* ordered Ge0.25Si0.75O2 [Pmmm]: vdW-DF-cx mean atomic volume 8.4 Å^3/atom
* wurtzite CuCl [P63mc], -2% uniaxial strain along [1-100]: PET-OMat-S+D3(BJ) (machine-learned potential) mean atomic volume 18.7 Å^3/atom [observed: unstrained CuCl (P63mc): volume 21.25 Å³/atom (diffraction)]
* Cs2O (cesium oxide) [R-3m], -2% equibiaxial strain in (0001): PET-OMat-S (machine-learned potential) mean atomic volume 38.1 Å^3/atom [observed: unstrained Cs2O (R-3m): volume 33.10 Å³/atom (diffraction)]
* Al1 As3 Ga2 In3 P3 [P31c]: MACE-MPA-0+D3(BJ) (machine-learned potential) mean atomic volume 24.3 Å^3/atom
* Fe1 Mn1 Ni6 [P4/mmm], +2.4% equibiaxial strain in (110): MEAM (force field) mean atomic volume 11.6 Å^3/atom
* Cd3 Pd3 Sb2 [Pm], +1% equibiaxial strain in (010): GGA-PBEsol mean atomic volume 19.3 Å^3/atom
* B1 In1 N2 [I-42d]: DFT-LDA mean atomic volume 9.4 Å^3/atom
* PdSi (palladium monosilicide) [F-43m]: r²SCAN mean atomic volume 19.8 Å^3/atom [observed: PdSi (Pnma): volume 14.51 Å³/atom (diffraction)]